According to r²SCAN+rVV10, tetragonal BaSnGeH (P4/nmm) has a D_calc of 5.74 g cm⁻³, an energy relative to the most stable decomposition products of 48 meV atom⁻¹, an atomisation energy per atom of 3.49 eV/atom and a D(EF) of 0.18 per eV per atom.
According to DFT-r2SCAN, LiInSi2O6 clinopyroxene has a V/N of 11.3 A^3/atom. As measured, it has a volume of 11.19 Å³/atom (diffraction).
According to DFT-r2SCAN, hexagonal NaCa2N (P6_3/mmc) has an electrical resistivity at 300 K of 7.7 μΩ·cm.
According to DFT-PBEsol, monoclinic NaBiTi2O6 (Pm) has a formation energy per atom of -2.49 eV/atom.
According to DFT-r2SCAN, Rb2CdCl2F2 (I4/mmm) has an ε_inf of 2.54.
At the HSE06, of the electrons alone, at long wavelengths level, trigonal Na2BaMg(CO3)2F2 (P-3m1) shows a Δn of 0.113 and a refractive index n of 1.538.
According to DFT-PBEsol, Ti3Tc2Si3C (P63/mcm) has a fully quasi-harmonic average linear thermal expansivity at 300 K using the PBEsol functional of 7.6 ppm/K and a magnitude ratio of negative to positive mode contributions to the CTE at 300 K (PBEsol) of 0.0 %.
According to DFT-r2SCAN, tetragonal Li7O2BrCl2 (I4/mmm) has a V/N of 12.9 A^3/atom.
At the linear response in PBEsol level, Y4MgAg3 (Im-3m) shows a λep of 0.42.
At the DFT-r2SCAN level, CaPd2Ge2 (I4/mmm) shows a V/N of 18.8 A^3/atom.
At the r²SCAN+rVV10 level, AgFe2GaTe4 (I-42m) shows a mh* along the heaviest direction of 5.60 m_0, an energy separation between the highest and second-highest valence bands at the VBM k-point of 0.12 eV, a smallest splitting between the lowest and next conduction bands near the conduction band minimum of 0.07 eV and a smallest energy separation to the next band among states near the valence band maximum of 0.00 eV.
At the r²SCAN+rVV10 level, monoclinic ordered ZnGe0.5Si0.5N2 (Pc) shows a B0 of 204 GPa, a shear modulus μ of 114 GPa and a Young's modulus E of 288 GPa.
At the DFT-r2SCAN level, triclinic Ti2O3(OH)2·2H2O (P-1) shows a V/N of 8.9 A^3/atom.
At the r²SCAN+rVV10 level, Na4CuAuSb2 (Pnnm) shows a D_calc of 5.07 g cm⁻³, an energy relative to the most stable decomposition products of 9 meV atom⁻¹ and an atomisation energy per atom of 2.70 eV/atom.
According to r²SCAN+D4, monoclinic SiBrCl (P2_1/m) has a V/N of 30.4 A^3/atom.
At the r²SCAN, from the Fermi surface level, K2Lu3Zn6Ge4 (P3m1) shows a ⟨ħω_p⟩ of 2.09 eV.
According to r²SCAN+rVV10, BiSbIBr (C2/m) has an electron density-of-states effective mass of 0.41 m_0, a minimum directional electron effective mass of 0.14 m_0, a maximum directional electron effective mass of 2.04 m_0, an energy separation to the next conduction band at the CBM of 0.75 eV, a hole DOS mass of 1.16 m_0 and a lowest hole effective mass in any crystal direction of 0.38 m_0.
At the derived from strained cells' stresses (r²SCAN) level, hexagonal SrAgP (P6_3/mmc) shows a longitudinal speed of sound of 4.6 km s⁻¹.
At the DFT-PBEsol level, orthorhombic Y3Cu4Ge4 (Immm) shows a V/N of 17.0 A^3/atom.
According to DFT-r2SCAN, BaGa2SiS6 (P1) has an ε_inf of 5.20.
At the r²SCAN+rVV10, from the Fermi surface level, La2Os2I (P63/mmc) shows a ⟨ħω_p⟩ of 2.08 eV.
According to DFT-r2SCAN, monoclinic Na3InAl2F12 (C2) has a V/N of 14.1 A^3/atom.
At the DFT-r2SCAN level, RbYO2 (R-3m) shows a D_calc of 5.02 g cm⁻³, an energy relative to the most stable decomposition products of -115 meV atom⁻¹ and an atomisation energy per atom of 5.59 eV/atom.
At the r²SCAN+D4 level, orthorhombic BiSBr (Pnma) shows a formation energy per atom of -0.61 eV/atom. Experimentally, it has a formation enthalpy of -168 kJ/mol, or -0.581 eV per atom (give or take 0.02, at 298 K, from decomposition pressures).